When the Cu-Mo compound CuMo8 (I4/mmm) is calculated with EAM (force field) (remark: without LO-TO splitting), the ω_max(Γ) is 253 cm-1.
When the francium rubidium silver antimonide FrRb2Ag3Sb2 (R-3m) is calculated with DFT (PBEsol) (remark: without LO-TO splitting), the ω_max(Γ) is 202 cm-1.
We ran PET-MAD-S 1.6+D3(BJ) (machine-learned potential) on C26H10F4S4 (P21/c) (pressurized to 1.5 GPa) (remark: without LO-TO splitting) and found that its ω_max(Γ) is 3244 cm-1.
We ran PET-OMAD-S (machine-learned potential) on Ga3AlBN5 (R3m) (remark: without LO-TO splitting) and found that its ω_max(Γ) is 1108 cm-1.
When rutile magnesium fluoride is calculated with DFT (PBEsol) (remark: without LO-TO splitting), the ω_max(Γ) is 500 cm-1. In the lab, MgF2 (P42/mnm) shows a highest zone-centre phonon of 515 cm⁻¹ (polarized Raman scattering at room temperature).
When stannite-type MnCu2GeSe4 is calculated with PET-OMat-S (machine-learned potential) (remark: without LO-TO splitting), the ω_max(Γ) is 242 cm-1.
When C10H12O8 (P-1) (pressurized to 6 GPa) is calculated with r2SCAN+D3(BJ) (remark: without LO-TO splitting), the ω_max(Γ) is 3267 cm-1.
We ran Stillinger-Weber (force field) on ordered Cd0.2Zn0.8Se0.3S0.1Te0.6 (Pm) (remark: without LO-TO splitting) and found that its ω_max(Γ) is 395 cm-1.
We ran SevenNet-l3i5 (machine-learned potential) on Mg2CrN3 (C2/c) (remark: without LO-TO splitting) and found that its ω_max(Γ) is 780 cm-1.
When In4BNAs4 (R3m) is calculated with PET-OMat-S (machine-learned potential) (remark: without LO-TO splitting), the ω_max(Γ) is 585 cm-1.
We ran DFT (PBEsol) on zinc cyanamide (ZnCN2) (P63/mmc) (remark: without LO-TO splitting) and found that its ω_max(Γ) is 2224 cm-1.
When C7H9N (C2/c) (pressurized to 1.5 GPa) is calculated with HSE06+D3 (remark: without LO-TO splitting), the ω_max(Γ) is 3189 cm-1.